DFT results

Compound & Space group & System & lab value & Method & Remark & Volume [Å³/atom] \\
\hline
Ti3TaCo4 & R-3m & - & - & r2SCAN & doubtful: the cells may be in different spin or electronic states, so their differences needn't come from the stated change & 13.2 \\
orthorhombic HfNb$_{2}$Pd$_{15}$Si$_{3}$ & Cmmm, No. 65 & - & - & PET-OMAD-S (machine-learned potential) & - & 15.1 \\
Sc3In2Al2N7 & R3m & - & - & r2SCANh+SOC & - & 10.8 \\
hexagonal Xe & P6$_{3}$/mmc, No. 194 & P = 3 GPa & - & LDA & - & 40.0 \\
γ′-U$_{2}$Mo & - & - & - & PBEsol & - & 18.2 \\
scheelite-type LuVO$_{4}$ & - & biaxially strained by +0.8% in the (001) plane & unstrained LuVO4 (I41/amd): volume = 12.80 Å³/atom (298 K, diffraction) & r2SCAN & - & 11.5 \\
FeCoPd4Ni10 & C2/m & - & - & EAM (force field) & - & 12.3 \\
SrMnWO6 & P312 & - & - & MACE-MPA-0 (machine-learned potential) & - & 14.0 \\
zinc-blende HgSe & - & - & volume = 27.98 Å³/atom (diffraction) & Stillinger-Weber (force field) & - & 28.1 \\
monoclinic C$_{4}$H$_{10}$Se & P2$_{1}$, No. 4 & P = 4 GPa & - & rVV10 & - & 7.6 \\
SrAu3Ga2 & P6/mmm & - & - & rMS-RPBEl & - & 20.6 \\
Fe5Al3 & Cmmm & - & - & BEEF-vdW & doubtful & 11.9 \\